Computed values

pyrite-type palladium diantimonide / PET-OMAD-S (machine-learned potential) (remark: without LO-TO splitting) / ω_max(Γ) 193 cm-1
wurtzite beryllium oxide [P63mc, hexagonal] / GGA-PBEsol (remark: without LO-TO splitting) / ω_max(Γ) 871 cm-1 [lab value: highest zone-centre phonon 1097 cm⁻¹ (bromellite, Raman)]
LaCuSe2 [R-3m, rhombohedral] / GGA-PBEsol (remark: without LO-TO splitting) / ω_max(Γ) 325 cm-1
potassium hexachlorotungstate(IV) [Fm-3m, cubic] / GGA-PBEsol (remark: without LO-TO splitting) / ω_max(Γ) 357 cm-1
CsCl-type YIr / GGA-PBEsol (remark: without LO-TO splitting) / ω_max(Γ) 150 cm-1
CaCu5 [P6/mmm, hexagonal] / GGA-PBEsol (remark: without LO-TO splitting) / ω_max(Γ) 269 cm-1
CuZnP [F-43m] / GGA-PBEsol (remark: without LO-TO splitting) / ω_max(Γ) 223 cm-1
rhombohedral Sb [R-3m] / GGA-PBEsol (remark: without LO-TO splitting) / ω_max(Γ) 139 cm-1 [lab value: highest zone-centre phonon 150 cm⁻¹ (at room temperature, by Raman spectroscopy, on crystalline antimony of 99.999% purity)]
B2 TiRu [Pm-3m], at 3 GPa / r²SCAN (remark: without LO-TO splitting) / ω_max(Γ) 236 cm-1
LiPd2Sn [Fm-3m] / PET-OMAD-S (machine-learned potential) (remark: without LO-TO splitting) / ω_max(Γ) 358 cm-1
rhombohedral potassium niobate, +0.5% uniaxial deformation along [0001] / GGA-PBEsol (remark: without LO-TO splitting) / ω_max(Γ) 572 cm-1 [lab value: unstrained KNbO3 (R3m): highest zone-centre phonon 600 cm⁻¹ (A1(TO) frequency)]
half-Heusler zirconium nickel tin / PET-OMAD-S (machine-learned potential) (remark: without LO-TO splitting) / ω_max(Γ) 227 cm-1
W2Ta [P-3m1] / MACE-MPA-0 (machine-learned potential) (remark: without LO-TO splitting) / ω_max(Γ) 194 cm-1
In2GaAlAs4 [P-42m, tetragonal] / PET-OMAD-S (machine-learned potential) (remark: without LO-TO splitting) / ω_max(Γ) 326 cm-1
hcp magnesium, under biaxial strain of +1% in the (0001) plane / GGA-PBEsol (remark: without LO-TO splitting) / ω_max(Γ) 254 cm-1 [lab value: unstrained Mg (hcp, P63/mmc): highest zone-centre phonon 7.23 THz (290 K, Γ3+ mode, from force-constant fit to measured phonon data)]
pyrite-type nickel diarsenide / GGA-PBEsol (remark: without LO-TO splitting) / ω_max(Γ) 279 cm-1
NaNS3 [R-3c, rhombohedral] / GGA-PBEsol (remark: without LO-TO splitting) / ω_max(Γ) 814 cm-1
rock-salt titanium carbide, under +2.25% shear between [110] and [001] / GGA-PBEsol (remark: without LO-TO splitting) / ω_max(Γ) 552 cm-1
PdTe2 [P-3m1], +2.4% biaxial strain in the (0001) plane / r²SCAN (remark: without LO-TO splitting) / ω_max(Γ) 168 cm-1
AuCd [P63/mmc, hexagonal] / r²SCAN (remark: without LO-TO splitting) / ω_max(Γ) 167 cm-1
beta-magnesium silicide, +1.2% uniaxial deformation along [111] / GGA-PBEsol (remark: without LO-TO splitting) / ω_max(Γ) 283 cm-1 [lab value: unstrained Mg2Si (Fm-3m): highest zone-centre phonon 267 cm⁻¹ (at 300 K)]
rock-salt hafnium carbide / r²SCAN (remark: without LO-TO splitting) / ω_max(Γ) 420 cm-1
TiMo3Al2C2 [P3m1, trigonal] / GGA-PBEsol (remark: without LO-TO splitting) / ω_max(Γ) 695 cm-1
cubic diamond (carbon), at 3 GPa / GGA-PBE (remark: without LO-TO splitting) / ω_max(Γ) 1302 cm-1 [lab value: C (diamond, Fd-3m) at ambient pressure: highest zone-centre phonon 1332.3 cm⁻¹ (Raman)]
rock-salt ScS [Fm-3m], at 2 GPa / LDA (remark: without LO-TO splitting) / ω_max(Γ) 352 cm-1
alpha-zirconium, at 2 GPa / GGA-PBEsol (remark: without LO-TO splitting) / ω_max(Γ) 171 cm-1
fluorite-type lanthanum dihydride, under biaxial strain of +1% in the (001) plane / GGA-PBEsol (remark: without LO-TO splitting) / ω_max(Γ) 956 cm-1
NaS4I [I41/amd, tetragonal] / GGA-PBEsol (remark: without LO-TO splitting) / ω_max(Γ) 631 cm-1
TaCo2Al [P4/mmm] / SevenNet-0 (machine-learned potential) (remark: without LO-TO splitting) / ω_max(Γ) 244 cm-1
α-tin, (001) biaxial strain, ε_∥ = +3%, ε_⊥ = 0 / MACE-MPA-0 (machine-learned potential) (remark: without LO-TO splitting) / ω_max(Γ) 157 cm-1 [lab value: Sn (diamond cubic (alpha-Sn), Fd-3m): highest zone-centre phonon 198 cm⁻¹ (film, 300 K, Raman spectroscopy)]
MgAl [Fd-3m, cubic] / GGA-PBEsol (remark: without LO-TO splitting) / ω_max(Γ) 267 cm-1
calcium carbide [I4/mmm, tetragonal] / PET-OMAD-S (machine-learned potential) (remark: without LO-TO splitting) / ω_max(Γ) 1856 cm-1 [lab value: highest zone-centre phonon 1860 cm⁻¹ (powder)]